Simulation summary

strontium plumbate [R-3] by HSE06 => computed band gap 2.9 eV [measured: SrPbO3 (Pnma): band gap 1.76 eV (optical)]
HgAuRa2 [Fm-3m] by r²SCAN => computed band gap 0.0 eV
scandium monocarbide [Cmcm] by r²SCAN => computed band gap 0.0 eV [measured: ScC (Fm-3m): band gap 0 eV (a metal, no gap)]
Cu2YLiAs2 [P-3m1] by HSE06 => computed band gap 0.0 eV
Nb3SbTe3 [P63/m] by r2SCAN+rVV10 => computed band gap 0.0 eV
Tl3SbS4 [I-43m] by HSE06 with spin-orbit coupling => computed band gap 1.5 eV
SnAu3Ca3P2 [P-62m] by r²SCAN => computed band gap 0.0 eV
calcite-type InBO3 [R-3c] by r2SCAN+rVV10 => computed band gap 3.6 eV [measured: band gap 5.3 eV (calcite type, powder)]
Cu4TiTe4 [P-43m] by r²SCAN => computed band gap 1.2 eV
Zn2LiBS4 [Pmn2_1] by G0W0 with spin-orbit coupling => computed band gap 4.7 eV
PdNaCsP2 [C2/m] by HSE06 => computed band gap 1.7 eV
YPS [Pnma] by GW (G₀W₀@r2SCAN) => computed band gap 0.9 eV
Mo3Se2S4 [P-62m] by HSE06 => computed band gap 1.8 eV
SnRe2O9 [C2/c] by HSE06 => computed band gap 4.4 eV
Al3LiCO3 [Cmc2_1] by HSE06 => computed band gap 4.3 eV
PdCuCs3S4 [Cmc2_1] by r²SCAN => computed band gap 0.6 eV
PTeI [R3m] by HSE06+D3 => computed band gap 0.9 eV
Bi2S2ICl [Pmm2] by HSE06+D3 => computed band gap 1.8 eV
lithium potassium tungstate [P6_3] by r²SCAN => computed band gap 5.2 eV
Mo2ZnLi2N4 [P31m] by HSE06 => computed band gap 0.7 eV
Hg2Tm [P6/mmm] by r²SCAN (remark: 4f levels left out) => computed band gap 0.0 eV
Cs4WO5 [C2] by HSE06 => computed band gap 4.5 eV
ZrCuLiI6 [P3] by HSE06 => computed band gap 2.2 eV
Na6SnSb [P-6m2] by r²SCAN => computed band gap 0.0 eV
Bi2BaLi4Te [P4/mmm] by r2SCAN+rVV10 => computed band gap 0.0 eV
BeVO6P [P1] by r²SCAN => computed band gap 3.4 eV
PtMgLiGe [F-43m] by r²SCAN => computed band gap 0.0 eV
MgCs2H4 [C2/m] by r2SCAN+rVV10 => computed band gap 4.0 eV
Ba2RuH6 [Fm-3m] by DD-r2SCANH with spin-orbit coupling => computed band gap 4.0 eV
CuLiO [F-43m] by r²SCAN => computed band gap 0.0 eV
SnNb2 [Pnma] by r²SCAN => computed band gap 0.0 eV
Ga2HgAg2Te5 [Cm] by HSE06+D3 => computed band gap 0.5 eV